Calculated properties

crystal & symmetry & case & method & result & expt. \\
\hline
CsK$_{4}$CuO$_{2}$Se & P4/mmm & O-site F (FO), site fraction 1/8 & HSE06 & substitution energy -0.5 eV & - \\
InAl$_{5}$P$_{2}$As$_{4}$ & P1 & - & MACE-MPA-0 (machine-learned potential) & volume 23 Å³/atom & - \\
HfZr$_{2}$CN$_{2}$ & I4/mmm & C-site P (PC), site fraction 1/5 & rMGGAC & density of states within about 0.4 eV of the Fermi level 0.276 states/eV per atom & - \\
K$_{2}$PbSnAs$_{2}$ & P3m1 & (11-20) surface plane, d$_{slab}$ = 6.3 Å & BLYP & electron affinity 2.6 eV & - \\
Heusler TiCo$_{2}$Al & - & Co-site Cu (CuCo), site fraction 1/16 & MACE-MPA-0 (machine-learned potential) & substitution energy 0.8 eV & - \\
Ta$_{2}$Mo$_{4}$C$_{5}$ & P1 & - & PET-MAD-S 1.6 (machine-learned potential) & bulk modulus 206 GPa & - \\
Hf$_{4}$C$_{2}$SiGe & P-6m2 & neutral Ge-on-C antisite defect (GeC), supercell of 32 atoms & r2SCAN & density of states within about 0.4 eV of the Fermi level 0.341 states/eV per atom & - \\
In$_{2}$S$_{2}$Se & - & Se-site Sb (SbSe) in a sheet, Sb doping level: 11.1% & PBEsol+D3 & work function 5.9 eV & - \\
Ga$_{3}$Al$_{2}$NP$_{4}$ & - & slab cut parallel to the (010) plane, ~8 Å thick, indexed on the ordered crystal's axes, outermost P replaced by As & HSE06 & calculated band gap 2.2 eV & - \\
Pd$_{3}$Ni$_{2}$ & C2/c & - & HSE06 & magnetic moment 0.6 μB/atom & - \\
IrNi$_{3}$Se$_{8}$ & P-3m1 & atomically thin sheet, 2 layers thick & r²SCAN+D3(BJ) & mean distance to the nearest neighbour 2.384 Å; height between the outermost atoms 7.534 Å; mean spacing of the layers 5.008 Å & - \\
YNbO$_{4}$ & P2/c & (010) surface plane, d$_{slab}$ = 10.8 Å & r²SCAN+D3(BJ) & calculated smallest direct gap 3.850 eV & bulk YNbO4 (C2/c): band gap 4.4 eV (transmittance) \\